First-principles data

ZrSnO4 (P2/c) (temperature: 300) was studied in Boltzmann equation in r2SCAN, where its mean lattice thermal conductivity at 300 K by the Boltzmann equation in r2SCAN equals 12.47 W/(m K), its lattice thermal conductivity in its worst direction at 300 K by the Boltzmann equation in r2SCAN equals 10.37 W/(m K), its ratio of the best direction's lattice thermal conductivity to the worst's at 300 K by the Boltzmann equation in r2SCAN equals 1.35, its mean width of the phonons, as a share of their frequency, in r2SCAN at 300 K equals 1.3 % and its share of the lattice thermal conductivity that is tunnelling between modes at 300 K by the Boltzmann equation in r2SCAN equals 3.06 %.
NbGaSr2O6(001) (I4/m, no. 87) was studied in r²SCAN, where its surface energy equals 1.28 J/m².
Al6Ga2Fe (P-1, no. 2) (wavelength: 555, thickness: 10) was studied in r2SCAN, from the optical spectrum, where its plasma energy of the free electrons equals 4.31 eV.
Within Boltzmann equation in r2SCAN+U, Mn3Ca2O8 (C2/m, no. 12) (temperature: 300) (remark: without scattering by spins) is found to have a mean lattice thermal conductivity at 300 K by the Boltzmann equation in r2SCAN+U of 17.45 W/(m K), a lattice thermal conductivity in r2SCAN+U at 300 K in the worst direction of 12.49 W/(m K) and a ratio of the lattice thermal conductivity in r2SCAN+U at 300 K in the best direction to that in the worst of 1.7.
Within r2SCAN+U, VMg2O3 (I4/mmm, no. 139) is found to have a shear modulus of 125 GPa and a Young's modulus of 303 GPa.
InY3O6 (R-3, no. 148) was studied in the Bethe-Salpeter equation for an X-ray absorption spectrum (on r2SCAN's bands) (remark: at one of O's 2 sites), where its cross-section at the first peak of the O K edge by the Bethe-Salpeter equation equals 2.29 Mb.
Ga5Sc3O12 (Ia-3d, no. 230) was studied in r2SCANh, where its volume equals 10.6 Å³ per atom.
Within r2SCAN+rVV10 with the gap of HSE06, with independent particles, Lu2BaTe4 (Pnma, no. 62) is found to have a film's extinction coefficient k at 193 nm of 2.05 and a film's refractive index n at 193 nm of 2.04.
Within HSE, layered perovskite TiSr2O4 is found to have a calculated least direct gap of 3.71 eV and a calculated band gap with spin-orbit coupling of 3.52 eV. As measured, it has a band gap of 3.33 eV (Ruddlesden-Popper n=1 layered perovskite, tetragonal, powder, UV-Vis diffuse reflectance).
Y3RhO6 (R-3) was studied in r2SCAN with the gap of HSE06, with independent particles, where its film's extinction coefficient k at 193 nm equals 1.04 and its film's refractive index n at 193 nm equals 2.74.
Within r²SCAN, RuSrO4 (I41/a, no. 88) is found to have a density of 4.79 g/cm³, an energy above competing phases of -1 meV/atom and a cohesive energy of 5.04 eV/atom.
Within Boltzmann equation in r2SCAN+U, rhodochrosite (MnCO3) (R-3c, no. 167) (temperature: 300) is found to have a mean width of the phonons, as a share of their frequency, at 300 K by the Boltzmann equation in r2SCAN+U of 1.73 % and a share of the lattice thermal conductivity that is tunnelling between modes at 300 K by the Boltzmann equation in r2SCAN+U of 5.81 %.